With MACE-MPA-0 (machine-learned potential), we obtain for CuZnOS [P3m1] a cell volume per atom of 15.2 Å3/atom.
Calculations on a neutral Cr vacancy (site 3 of 3) in Cr5S8 [C2/m] (26-atom cell) with GGA-PBEsol (remark: not the ground state) yield a mean radial displacement of the defect's first coordination shell (positive outward) of 0.009 Å and a largest host-atom relaxation distance of 0.185 Å.
Calculations on Cl_S (site 2 of 2) in Hf2TaS4Se2 [P-3m1] (1 in 16) with TM yield a density of electronic states g(E) within roughly 0.4 eV on either side of the Fermi level of 0.333 states/eV per atom.
With HSE, we obtain for the (110) surface of MgPtAs [F-43m] (12.8 Å film) a density of electronic states g(E) within roughly 0.2 eV on either side of the Fermi level of 0.355 states/eV per atom.
Calculations on Cd_Hg in NiHgF6 [R-3] (1 in 4) with TPSS (remark: doubtful: it includes the strain energy of another functional's geometry) yield an energy of substitution of -2.29 eV.
Calculations on HfPd3 [R-3m] with GGA-PBEsol yield a density of electronic states g(E) within roughly 0.4 eV on either side of the Fermi level of 0.203 states/eV per atom.
Calculations on Ni2AuSn4 [R-3m] with r²SCAN yield a density of electronic states g(E) within roughly 0.4 eV on either side of the Fermi level of 0.359 states/eV per atom.
With GGA-PBEsol, we obtain for As_Si in SrRhGeSi2 [I4mm] (1 in 10) an energy of substitution of -0.12 eV.
Calculations on rock-salt neodymium nitride with HSE yield a net spin moment of 1.50 Bohr magnetons per atom. As measured, it has a saturation moment per atom of 1.55 μB (NaCl type, 0 K).
Calculations on PtAsN [P2_13] with r²SCAN yield a conduction-band effective mass of 0.34 m₀.
With MACE-MPA-0 (machine-learned potential), we obtain for TiNi4 [I4/m] a formation enthalpy of -0.31 eV atom⁻¹.
Calculations on neutral Va_Se (next to 1 V and 2 W) in a sheet of WMoVSe6 (27-atom cell) with r2SCAN+rVV10 (remark: doubtful) yield an ionisation energy of 5.47 eV.
With HSE, we obtain for the (001) surface of B19 VPt [Pmma] (14.2 Å film) a density of electronic states g(E) within roughly 0.2 eV on either side of the Fermi level of 0.822 states/eV per atom.
With r2SCAN+SOC, we obtain for Ti_Ta in MgTaNi2 [P4/mmm] (1 in 8) a density of electronic states g(E) within roughly 0.4 eV on either side of the Fermi level of 0.611 states/eV per atom.
Calculations on Re_Ge in GeAs2Te4 [R-3m] (1 in 4) with HSE03 (remark: doubtful: the moment doesn't fit the electron count, so bands are partly filled on this k-mesh) yield a theoretical maximum gap around the Fermi energy of 0.216 eV, a theoretical ε(lowest unoccupied) − ε(highest occupied) of 0.000 eV, a M_tot per cell of 1.495 μ_B and a max. atomic spin moment m_s of 1.393 μ_B.
Calculations on neutral v_Mg in MgZr2Mo [P4/mmm] (32-atom cell, from the pure elements) with GAM (remark: doubtful: it includes the strain energy of another functional's geometry) yield a formation enthalpy of 2.66 eV.
Calculations on the (001) surface of Pt2NiCu3 [I41/amd] (16.5 Å film) with HSE yield a density of electronic states g(E) within roughly 0.2 eV on either side of the Fermi level of 0.431 states/eV per atom.
With r²SCAN, we obtain for Ca2BiAs(110) surface [P4/mmm] (7.5 Å film) a theoretical band gap of 0.00 eV.
Calculations on Nb6CuAs2 [P-62m] with MACE-MPA-0 (machine-learned potential) yield a formation enthalpy of -0.29 eV atom⁻¹.
With HSE, we obtain for neutral v_W (site 3 of 4) in W2Se3Te [P3m1] (36-atom cell) (remark: doubtful: the moment doesn't fit the electron count, so bands are partly filled on this k-mesh) a theoretical ε(lowest unoccupied) − ε(highest occupied) of 0.000 eV, a M_tot per cell of 1 μ_B and a max. atomic spin moment m_s of 0.236 μ_B.
Calculations on Mg4Au3Ga(110) surface [P4/mmm] (11.6 Å film) with DFT-LDA yield a density of electronic states g(E) within roughly 0.2 eV on either side of the Fermi level of 0.361 states/eV per atom.
With GGA-PBEsol, we obtain for Ge-site vanadium in GeSi2O6 [C2/c] (1 in 4) an energy of substitution of -1.36 eV.
With HSE, we obtain for MgHg2Se3 [Cm] a cell volume per atom of 28.4 Å3/atom.
With MS-PBEl, we obtain for neutral v_Te (next to 1 Hf and 2 Ti) in a sheet of Hf2TiSe4Te2 (27-atom cell) (remark: doubtful) a vacuum work function of 4.78 eV.
Calculations on ScAuAg [I4mm] with r2SCAN+SOC (remark: doubtful: it includes the strain energy of another functional's geometry) yield a formation enthalpy of -0.65 eV atom⁻¹.
Calculations on Zr_Ta in TaWN [P4/nmm] (1 in 8) with PET-MAD-S 1.6 (machine-learned potential) yield an energy of substitution of -1.30 eV.
With vdW-DF-C09, we obtain for NaLiMnI4 [I-4] (remark: doubtful: it includes the strain energy of another functional's geometry) a formation enthalpy of -1.17 eV atom⁻¹.
Calculations on Au3CuIn2Sn6(10-10) surface [P-3m1] (7.6 Å film) with GGA-PBEsol (remark: doubtful: the k-mesh, or the interpolation on it, may be too coarse) yield a vacuum work function of 4.14 eV.
Calculations on Cs substituting for Rb in Rb2NaCrF6 [Fm-3m] (1 in 6) with GGA-PBEsol yield a M_tot per cell of 9 μ_B and a max. atomic spin moment m_s of 2.497 μ_B.
With PET-MAD-S 1.6 (machine-learned potential), we obtain for NbAu2 [Cmcm] a cell volume per atom of 17.4 Å3/atom. When NbAu2 (P6/mmm) is measured, the volume is 16.69 Å³/atom (diffraction).
With DFT-LDA, we obtain for MgHgZn2Te4 [I-4] a cell volume per atom of 30.2 Å3/atom.
Calculations on a two-dimensional structure of PdGeSe4 [P2/m] (1 layer) with PET-MAD-S 1.6 (machine-learned potential) (remark: doubtful: it includes the strain energy of another functional's geometry) yield a formation enthalpy of -0.20 eV atom⁻¹.